First-principles data

Ba1 Cd2 Sb2 [P-3m1] by DFT-r2SCAN (remark: doubtful: it includes the strain energy of another functional's geometry) -> formation energy -0.69 eV/atom
O1 Sb2 Y4 [I4/mmm] by MACE-MPA-0 (machine-learned potential) -> volume 24.4 Å³/atom
Hf1 O4 Sn1 [Cmmm], uniaxially strained by +2.4% along [001] by DFT-PBEsol -> lattice constant a 6.710 Å, lattice constant b 6.781 Å, lattice constant c 3.271 Å, density 8.059 g/cm³, mean distance to the nearest neighbour 2.067 Å, shortest distance from Sn to its first shell of neighbours 2.062 Å
Sb2Te3 [Pnma] by PBE+D3(BJ) -> computed smallest direct gap 0.415 eV
Mg2 S3 Te3 Zn4 [P3m1] by PET-OMat-S (machine-learned potential) -> shear modulus (Hill average) 19.83 GPa, Young's modulus (Hill average) 52.35 GPa, elastic constant C11 83.10 GPa, elastic constant C12 40.89 GPa, elastic constant C13 25.09 GPa, elastic constant C33 87.90 GPa
Cu2 In1 O4 Sc1 [C2/m], ε_biax = +3.6% in the (100) plane by DFT-PBEsol -> volume 13.8 Å³/atom
Ge1 Nb2 Si1 V2 [P4mm] by SevenNet-l3i5 (machine-learned potential) -> formation energy -0.56 eV/atom
Ge2 Ti1 W1 [Pmm2], uniaxially strained by -2.25% along [001] by DFT-r2SCAN -> longest distance from W to its first shell of neighbours 3.153 Å, mean transverse strain 0.694 %
CsNb2VO8 [P-3] by PBE+U -> formation energy -2.68 eV/atom
Fe1 Ir1 Ni1 Pd1 [Pmmm] by PW91 -> density of states within about 0.2 eV of the Fermi level 0.874 states/eV per atom, mean Fermi velocity 3.397 10⁵ m/s, spin polarisation near the Fermi level -6.51 %, largest spin moment on one atom 3.096 μB
Ru2NbVN4 [Cm] by rev-vdW-DF2 -> computed band gap 0.00 eV
hafnium disulphide, 2D sheet by DFT-HSE06 -> ionization energy 6.89 eV
SnSeTe, sheet by PET-OMAD-S (machine-learned potential) (remark: without LO-TO splitting) -> highest zone-center phonon frequency 216 cm-1
In3 Ni2 [P-3m1] by MACE-MPA-0 (machine-learned potential) -> volume 18.3 Å³/atom; vs measured: volume 17.65 Å³/atom (diffraction)
Al1 Ga1 In2 S6 [P-6m2], pressure: 2 GPa by DFT-r2SCAN -> mean electron effective mass 0.17 m_e
rock-salt zirconium mononitride [Fm-3m] by rSCAN -> density of states within about 0.2 eV of the Fermi level 0.317 states/eV per atom, mean Fermi velocity 10.62 10⁵ m/s
Si5C7 [Amm2], at 1 GPa by rev-vdW-DF2 -> lattice constant a 6.619 Å, lattice constant b 2.829 Å, lattice constant c 16.36 Å, density 2.433 g/cm³, mean distance to the nearest neighbour 1.667 Å, shortest distance from C to its first shell of neighbours 1.437 Å
Al1 As4 Ga3 [Pmm2] by DFT-PBE -> volume 23.9 Å³/atom
Co6 Mn1 [P-3m1] by PET-OMat-S (machine-learned potential) -> bulk modulus 90 GPa
Mg2H2O3, sheet, +0.75% biaxial strain in its plane by PET-OMat-S+D3(BJ) (machine-learned potential) -> energy relative to the unstrained cell 0.846 meV/atom, mean in-plane stress, positive in tension 1.491 N/m
Ga1 In1 P1 Sb1 [P3m1] by r2SCAN+D3(BJ) -> density of states within about 0.2 eV of the Fermi level 0.127 states/eV per atom
B1 lead(II) sulfide, (001)-plane biaxial strain: +1.5%, cell clamped out of plane by DFT-PBE -> computed smallest direct gap 0.584 eV; vs measured: unstrained PbS (rocksalt, Fm-3m): smallest direct gap 0.41 eV (300 K, direct)
Ge3 S4 Sn1 [Pm] by rev-vdW-DF2 -> hole mass (harmonic mean over directions) 0.447 m_e
CsCl-type ruthenium monosilicide by DFT-r2SCAN -> volume 12.4 Å³/atom
Fe1 Ge1 Ni2 [P4/mmm], ε_biax = +1% in the (001) plane by DFT-r2SCAN (remark: not the ground state; doubtful) -> energy relative to the unstrained cell 1.628 meV/atom, mean in-plane stress, positive in tension 2.264 GPa
Ba1 Cu1 Fe1 O5 Y1 [P4mm], ε_biax = +2.4% in the (001) plane by DFT-PBEsol -> volume 12.8 Å³/atom
Mn2AlP2 [Cmmm] by DFT-r2SCAN -> net magnetic moment 1.04 μB/atom
CoNiSi4 [C2/m], -4.5% biaxial strain in the (010) plane by DFT-PBE (remark: doubtful) -> energy relative to the unstrained cell 59.96 meV/atom
Cl12 Cs4 Hf1 Sn1 [R-3m], ε_biax = -3% in the (10-10) plane by PET-OMat-S (machine-learned potential) -> energy relative to the unstrained cell 3.324 meV/atom, mean in-plane stress, positive in tension -0.549 GPa
TiWO5 [I4mm], at 8 GPa by vdW-DF-cx -> volume 16.4 Å³/atom
fcc elemental silver by SevenNet-l3i5 (machine-learned potential) -> volume 18.1 Å³/atom; vs measured: volume 16.87 Å³/atom (diffraction)
Cd1 Se1 Te1 Zn1 [Pmm2] by PBE+D3(BJ) -> volume 28.1 Å³/atom